Computed values

Task: estimate the PBEsol, Reuss's bound at 300 K, on the crystal relaxed again in that result for zircon-type LuPO4.
Answer: bulk modulus 146 GPa
In the lab, it shows a bulk modulus of 184 GPa (powder, high-pressure X-ray diffraction).